ZnSc2SiO6 (space group I4/m), at 8 GPa by GLLB-SC => electron effective mass m* 1.38 m₀
Cd2Zn6S6TeSe (space group Pm) by mBJ => computed minimum direct energy gap 1.948 eV
ZnO (space group F-43m), (111) in-plane biaxial strain of +3% by rigid-ion Morse (force field) => mean atomic volume 12 A^3/atom; vs observed: unstrained ZnO (P63mc): volume = 11.90 Å³/atom (293 K, diffraction)
AlGa3B4N4P4 (space group P-6m2), (0001) in-plane biaxial strain of +3% by PET-OMat-S+D3(BJ) (machine-learned potential) => E_strain 43.01 meV per atom, average in-plane stress (tensile positive) 14.81 GPa